{"formula": "Hf3TaSb4", "sg": "R3", "xc": "mBEEF", "formation energy [eV per atom]": -0.47}
{"formula": "NbS2H", "sg": "R3m", "case": "sheet, 3 layers", "xc": "HSE06+D3", "remark": "doubtful", "electron affinity [eV]": 4.06}
{"formula": "Zr₃SiO₈", "sg": "I-42m, no. 121", "case": "neutral V_Zr (4-fold site), 24-atom host supercell, chemical potentials taken from the elemental phases", "xc": "HSE06", "remark": "doubtful: it includes the strain energy of another functional's geometry", "formation energy [eV]": 16.92}
{"formula": "B20 RuGe", "xc": "HSE06", "theoretical widest gap near the Fermi level [eV]": 0.631, "theoretical gap between filled and empty levels [eV]": 0.631, "experiment": "band gap = 0.15 eV (B20 cubic, ceramic, electrical resistivity)"}
{"formula": "RuNi₃Si₈", "sg": "Fmmm, no. 69", "case": "neutral V_Si (site 1 of 2), 24-atom host supercell, chemical potentials taken from the elemental phases", "xc": "HSE06", "remark": "doubtful: it includes the strain energy of another functional's geometry", "formation energy [eV]": 1.98}
{"formula": "LaNiO₆At", "sg": "P312, no. 149", "case": "neutral Atᵢ, calculated in a cell of 27 atoms", "xc": "PBEsol", "net spin moment of the cell [μB]": 1, "largest spin moment on one atom [μB]": 0.254}
{"formula": "(100)-oriented H₂MnOCl₂ surface", "sg": "Pnma, no. 62", "case": "t_film = 4.4 Å", "xc": "N12", "largest spin moment on one atom [μB]": 4.431}
{"formula": "ZrNb2Mo2", "case": "(001) film, about 9 Å thick (on the ordered crystal's own axes), with Ta for the outermost Mo", "xc": "HSEsol", "work function [eV]": 4.87}
{"formula": "(100)-oriented Rb₂HOCl surface", "sg": "P2₁/m, no. 11", "case": "t_film = 12.5 Å", "xc": "sX-LDA", "theoretical smallest direct gap [eV]": 4.493}
{"formula": "ZrWCoSi2", "sg": "I-4m2", "case": "(100) surface, 7.5 Å film", "xc": "HISS", "magnetic moment [μB per atom]": 0.18}
{"formula": "NbVO5", "sg": "P4/nmm", "case": "(100) surface, 16.9 Å film", "xc": "optPBE-vdW", "electron affinity [eV]": 5.85}
{"formula": "(100)-oriented tin monosulfide surface", "sg": "P4/nmm, no. 129", "case": "t_film = 10.4 Å", "xc": "PBEsol", "ionization energy [eV]": 4.33, "experiment": "SnS (orthorhombic (GeS-type, Pnma)): ionisation energy = 4.87 eV ((100) face, XPS secondary cut-off)"}
{"formula": "Ta₅Nb₄Pt", "sg": "P4/mmm, no. 123", "xc": "r2SCAN", "density of states within about 0.2 eV of the Fermi level [states/eV per atom]": 1.041}
{"formula": "Ca4N2ClI", "sg": "R-3m", "xc": "r2SCAN", "theoretical widest gap near the Fermi level [eV]": 2.695, "theoretical gap between filled and empty levels [eV]": 2.695}
{"formula": "HfScNi₂Al₁₀", "sg": "I4/mmm, no. 139", "xc": "LDA", "remark": "doubtful: it includes the strain energy of another functional's geometry", "formation energy [eV per atom]": -0.48}
{"formula": "(100)-oriented YScSi surface", "sg": "I4/mmm, no. 139", "case": "t_film = 6.3 Å", "xc": "HSE06", "work function [eV]": 3.33}
{"formula": "CaMg2PBi", "sg": "P3m1", "case": "(11-20) surface, 6.7 Å film", "xc": "HSE06", "theoretical smallest direct gap [eV]": 1.209}
{"formula": "zinc titanium nitride", "sg": "I-42d, no. 122", "case": "neutral Ti_Zn, calculated in a cell of 40 atoms", "xc": "HSE06", "theoretical widest gap near the Fermi level [eV]": 2.576, "theoretical gap between filled and empty levels [eV]": 0.000}
{"formula": "Pt2PdCu3", "sg": "P4/mmm", "case": "neutral Cu vacancy (next to 4 Cu, 4 Pd and 4 Pt), 54-atom cell, from the pure elements", "xc": "r2SCAN", "formation energy [eV]": 1.41}
{"formula": "(11-20)-oriented HfZr₂NbN₄ surface", "sg": "R-3m, no. 166", "case": "t_film = 8.0 Å", "xc": "r2SCAN+SOC", "density of states within about 0.2 eV of the Fermi level [states/eV per atom]": 0.557}
{"formula": "V12MnAl3", "sg": "Pmmm", "case": "neutral V vacancy (site 1 of 5), 32-atom cell, from the pure elements", "xc": "SG4", "remark": "doubtful: it includes the strain energy of another functional's geometry", "formation energy [eV]": 3.35}
{"formula": "AgSnAsTe₃", "sg": "P2₁/m, no. 11", "xc": "PBEsol", "formation energy [eV per atom]": -0.08}
{"formula": "ScZn₂Ga", "sg": "P4/mmm, no. 123", "xc": "r2SCAN+SOC", "formation energy [eV per atom]": -0.41}
{"formula": "(11-20)-oriented CaHgBr₂ surface", "sg": "R-3m, no. 166", "case": "t_film = 10.4 Å", "xc": "optB88-vdW", "theoretical smallest direct gap [eV]": 3.190}